First-principles data

compound	symmetry	case	method	remark	result	expt.
Ta3Nb3As3Sb2P	C2	-0.75% biaxial strain in the (001) plane	DFT-HSE06	-	total energy per atom referenced to zero strain 2.604 meV/atom; average in-plane normal stress (+ tensile, − compressive) -3.115 GPa	-
Zn2GeO4 (zinc germanate)	#121	-	DFT-PBEsol	without LO-TO splitting	highest-frequency Γ mode without LO–TO splitting 728 cm⁻¹	Zn2GeO4 (R-3): highest zone-centre phonon 802 cm⁻¹ (micro-Raman)
Al4P2AsSb	#25	-	PET-MAD-S 1.6 (machine-learned potential)	doubtful	mean phonon thermal conductivity κph at a temperature of 300 K 35.15 W m⁻¹ K⁻¹; average κL at 300 K (isotopically pure) 35.68 W m⁻¹ K⁻¹	-
TiPt5P	P4/mmm	+0.75% shear strain between [110] and [001]	r2SCAN+rVV10	-	density of states within about 0.2 eV of the Fermi energy 0.567 states/eV per atom; total energy per atom referenced to zero strain 0.165 meV/atom; shearing stress (τ) 0.465 GPa	-
PbSe2 (lead diselenide)	#140	+1.5% (001) biaxial strain	PET-MAD-S 1.6 (machine-learned potential)	-	total energy per atom referenced to zero strain 3.155 meV/atom; average in-plane normal stress (+ tensile, − compressive) 1.226 GPa	-
BaZnSi	P63/mmc	-	HISS	-	calculated band-gap energy 0.0 eV	-
Sc3GaO	#194	-	DFT-HSE06	-	density of states within about 0.2 eV of the Fermi energy 0.793 states/eV per atom	-
Ge2O3	#14	-	TASK	-	calculated lowest direct bandgap 2.955 eV	-
Ti4GaN2S	#187	-	DFT-r2SCAN	-	density of states within about 0.2 eV of the Fermi energy 0.497 states/eV per atom	-
CdZn4S5	#160	-	Stillinger-Weber (force field)	-	lowest Γ-point phonon frequency excluding acoustic modes (imaginary reported as negative) 46.92 cm⁻¹	-
NiWO4 (nickel tungstate)	#13	-2% (001) biaxial strain	SevenNet-0 (machine-learned potential)	not the ground state	total energy per atom referenced to zero strain 5.994 meV/atom; average in-plane normal stress (+ tensile, − compressive) -4.330 GPa	-
Y2Se3	Fddd	-	DFT-HSE06	-	calculated lowest direct bandgap 2.211 eV	-
Sr3CaBr8	I4/mmm	-	DFT-PBEsol	-	formation energy from the elements -2.2 eV atom⁻¹	-
HfTi3Ir4	Imm2	-	PET-OMat-S (machine-learned potential)	-	shear modulus (VRH average) 60.27 GPa; Young's modulus (Voigt–Reuss–Hill average) 164.7 GPa; highest Γ-point phonon frequency of the simulation cell 265.5 cm⁻¹; enthalpy of mixing ΔH_mix from the Cmmm end members TiIr and HfIr 24.35 meV/atom; Poisson's ratio (Voigt–Reuss–Hill average) 0.366; longitudinal sound velocity vl (polycrystalline) 4.457 km s⁻¹	-
Ba2Mg2As2O	I4/mmm	-	DFT-PBEsol	-	lowest Γ-point phonon frequency excluding acoustic modes (imaginary reported as negative) 68.84 cm⁻¹	-
Ta5VSe4	Cmmm	-	r2SCAN+rVV10	-	crystal density 11.23 g/cc; mean nearest-neighbour (NN) spacing 2.686 angstrom; lattice parameter a 4.735 angstrom; b 16.77 angstrom; c-axis lattice parameter 4.736 angstrom; average distance d_avg from Ta to the 10 nearest atoms 2.826 angstrom	-